Computed values

formula, space group, system, method, remark, result, experimental value
Hf2CTe2, "I4/mmm, No. 139", -, r2SCAN+D3(BJ), doubtful, density of states within about 0.2 eV of the Fermi level 0.138 states/eV per atom, -
B1 ZrC, -, -, GGA-PBEsol, -, density of states within about 0.2 eV of the Fermi level 0.154 states/eV per atom; mean Fermi velocity 5.583 10⁵ m/s; shear modulus (Hill average) 170.8 GPa; Young's modulus (Hill average) 413.1 GPa; elastic constant C11 498.9 GPa; elastic constant C12 105.3 GPa, "shear modulus = 162 GPa (298 K), Young's modulus = 390 GPa (293 K), C11 = 472 GPa (cubic, single crystal, 298 K), C12 = 98.7 GPa (cubic, single crystal, 298 K)"
CoPtNi, I4mm, -, GGA-PBE, -, magnetic moment 0.94 μB/atom, -
Nb7Co6, "R-3m, No. 166", under biaxial strain of -1.5% in the (0001) plane, GGA-PBE, -, volume 14.1 Å³/atom, -
ordered Ga0.5Al0.5P, "R3m, No. 160", -, SevenNet-0 (machine-learned potential), -, volume 20.9 Å³/atom, -
SnPbBi4Te8, -, sheet, HSE06@PBE, doubtful, computed smallest direct gap 0.460 eV, -
ordered GaP0.75Sb0.25, "Amm2, No. 38", +0.5% strain applied along the [100] axis, RPBE, -, volume 24.2 Å³/atom, -
SbSe3, "P4/mmm, No. 123", shear strain of +3.6% between the [001] and [100] directions, r²SCAN, -, lowest optical phonon at the zone centre (negative if imaginary) 42.69 cm⁻¹, -
Ge2Ga2S5, "P-3m1, No. 164", -, rev-vdW-DF2, -, formation energy -0.51 eV/atom, -
zincblende CdTe, -, -, AM05, -, volume 35.2 Å³/atom, volume = 34.01 Å³/atom (diffraction)
CuZn7C2, "P4/mmm, No. 123", -, GGA-PBE, doubtful, density of states at the Fermi level 0.332 states/eV per atom, -
Tb5Fe19B6, P6/mmm, -, GGA-PBE, -, lattice constant a 5.058 Å; lattice constant c 17.12 Å, -
rutile NbO2, "P42/mnm, No. 136", -, vdW-DF-cx, -, density of states within about 0.2 eV of the Fermi level 0.503 states/eV per atom, -
YSc2In3N6, "C2/m, No. 12", under biaxial strain of +0.5% in the (010) plane, HSE03, -, computed smallest direct gap 3.013 eV, -
TlLi2CuS2, P-6m2, -, GGA-PBEsol, -, density 5.348 g/cm³; mean distance to the nearest neighbour 2.700 Å; lattice constant a 4.540 Å; lattice constant c 6.017 Å; mean distance from the Tl site to its 3 nearest neighbours 2.621 Å, -
ordered Sn0.125Si0.875C, "P3m1, No. 156", -2% strain applied along the [0001] axis, GGA-PBEsol, -, "energy relative to the unstrained cell 7.030 meV/atom; uniaxial stress, positive in tension -10.29 GPa", -
Co2Ag3Al, "P2/m, No. 10", -, GGA-PBEsol, -, density of states within about 0.2 eV of the Fermi level 1.042 states/eV per atom; spin polarisation near the Fermi level -62.98 %; largest spin moment on one atom 1.033 μB, -
Ti2CrN3, "Immm, No. 71", -, SevenNet-0 (machine-learned potential), -, volume 9.3 Å³/atom, -
Li8SiO6, "P63cm, No. 185", shear strain of +1.5% between the [11-20] and [1-100] directions, HSE06@PBE, -, computed smallest direct gap 6.338 eV, -
TaN, "P63/mmc, No. 194", -, r2SCAN+rVV10, -, volume 10.7 Å³/atom, volume = 9.89 Å³/atom (diffraction)
ordered Si0.5Ge0.5, "R-3m, No. 166", +1% strain applied along the [0001] axis, LDA, -, mean transverse strain -0.169 %, -
SiPb, F-43m, -, GGA-PBEsol, -, formation energy 0.46 eV/atom, -
Li3SbNi2O6, "C2/c, No. 15", -, MACE-MPA-0 (machine-learned potential), -, transverse speed of sound in a polycrystal 3.386 km/s; elastic Debye temperature 521.1 K, -
InAlGa2As2Bi2, "Pm, No. 6", -, MACE-MPA-0 (machine-learned potential), -, formation energy -0.12 eV/atom, -
Pb2TiSiO6, Fm-3m, -, MACE-MPA-0 (machine-learned potential), -, volume 11.6 Å³/atom, -
H2MnFeO4, "Pmc21, No. 26", -, PET-OMat-S (machine-learned potential), without LO-TO splitting, highest zone-center phonon 2956 cm-1, -
h-BN, -, +1.5% strain applied along the [0001] axis, LDA, -, "energy relative to the unstrained cell 0.273 meV/atom; uniaxial stress, positive in tension 0.660 GPa", -
Li2AgP, "Cmcm, No. 63", -, GGA-PBE, without LO-TO splitting, highest zone-center phonon 401 cm-1, -
MgGeN2, "I-42d, No. 122", -, GGA-PBEsol, -, bulk modulus 157 GPa, -
Tl, P63/mmc, -, LAK, -, volume 35.8 Å³/atom, "volume = 28.57 Å³/atom (297 K, diffraction)"
GaAlO3, "R-3, No. 148", -, GW (G0W0 from PBE), -, computed band gap 5.90 eV, "GaAlO3 (alloy, R-3c): band gap = 6.45 eV (film, XPS energy-loss onset)"
ordered Sn0.5Ge0.5N, "P21/c, No. 14", -, SevenNet-0 (machine-learned potential), -, volume 16.7 Å³/atom, -